* CaTiO3 [R3c]: SCAN0 theoretical direct band gap 5.562 eV; vs experimental value: CaTiO3 (orthorhombic perovskite, Pnma): smallest direct gap 3.5 eV (Gamma-Gamma, approximate)
* ScAu2Si2 [I4/mmm]: HISS theoretical band gap 0.00 eV
* LaAgPdAu [Pmmm]: vdW-DF3-opt1 density of states N(E) averaged over approximately EF ± 0.2 eV 0.453 states/eV per atom, ⟨vF⟩ 6.070 10⁵ m/s
* ordered Zn0.5Cd0.5S0.25Se0.5Te0.25 [Cm]: SevenNet-0 (machine-learned potential) modulus of rigidity (Hill average) 14.71 GPa, E_Hill 40.00 GPa, max. Γ phonon freq. (computed cell) 243.5 cm-1, energy of mixing ΔE_mix (reference states: Zn4SSe2Te and Cd4SSe2Te, both in space group Cm) 11.57 meV/atom, Poisson's ratio from the Hill-averaged bulk and shear moduli 0.359, longitudinal acoustic velocity (polycrystalline average) 3.597 km/s
* CaFeS2O8 [C2/m]: LAK (remark: doubtful: it includes the strain energy of another functional's geometry) formation energy -2.03 eV per atom
* L12 TaRh3, +2.25% shear strain between [110] and [001]: r2SCAN lowest optical phonon frequency at Γ (imaginary shown as negative) 116.9 cm-1
* BaTiS3 [R-3c]: PBEsol (remark: doubtful: the gap is so narrow that the bands may be crossed or inverted) theoretical direct band gap 0.060 eV; vs experimental value: BaTiS3 (hexagonal room-temperature phase, P63cm): band gap 0.3 eV (300 K, scanning tunnelling spectroscopy)
* YAl2Ge2 [P-3m1]: rev-vdW-DF2 (remark: without LO-TO splitting) highest Γ-point phonon frequency 279 cm-1
* Ca3Cu2Zn2P4 [P-3m1], -3% uniaxial strain along [0001]: PBEsol strain energy Es 4.725 meV/atom, uniaxial stress (+ tensile, − compressive) -2.834 GPa
* Si3GeSn2 [I-4m2], +1% biaxial strain in the (001) plane: PBEsol+SOC volume 25.5 A^3/atom
* GeGa2O4 [Ama2], +2% biaxial strain in the (010) plane, other dimensions held: r2SCAN lowest optical phonon frequency at Γ (imaginary shown as negative) 43.43 cm-1, average high-frequency dielectric constant 3.499, direction-averaged n(0) 1.871
* K4OBrI [I4mm]: HSE06 theoretical band gap 2.34 eV
* ordered AlP0.8Sb0.2 [I-4m2]: PET-OMAD-S (machine-learned potential) lowest optical phonon frequency at Γ (imaginary shown as negative) 65.01 cm-1
* Sr2AgAuO4 [C2/m]: r²SCAN+D4 (remark: doubtful) average high-frequency dielectric constant 8.281, direction-averaged n(0) 2.878
* HfSn3SSe7 [P3m1]: LDA theoretical direct band gap 0.790 eV
* Nb2MoZn [P4/mmm], -1.5% uniaxial strain along [110]: r2SCAN ⟨ε⊥⟩ 0.530 %
* Zr2Pt2GaBi [I-42d]: HISS theoretical band gap 1.27 eV
* HfMoGe [Pnma], +4.5% biaxial strain in the (100) plane: PBEsol (remark: without LO-TO splitting) highest Γ-point phonon frequency 271 cm-1
* TaRhNi4 [F-43m]: LDA density of states N(E) averaged over approximately EF ± 0.2 eV 1.154 states/eV per atom
* HgI2Cl [P1]: rVV10 incompressibility 13 GPa
* La3RuZn2 [P4/mmm]: r2SCAN cell length a 3.634 Å, lattice parameter c 11.45 Å, crystallographic density Dx 7.125 g/cm³, mean nearest-neighbour distance 3.145 Å
* NbMoPd [P4/nmm], +1% biaxial strain in the (001) plane: r2SCAN out-of-plane strain ε⊥ for the (001) orientation -1.007 %
* LiCa2PSe [P4/mmm]: PBEsol (remark: doubtful) average high-frequency dielectric constant 7.137, direction-averaged n(0) 2.672
* MgScCo3Ni [R3m]: LDA density of states N(E) averaged over approximately EF ± 0.4 eV 1.127 states/eV per atom, spin polarisation of the electronic states near the Fermi level -38.19 %, maximum spin magnetic moment on a single atom 1.095 μB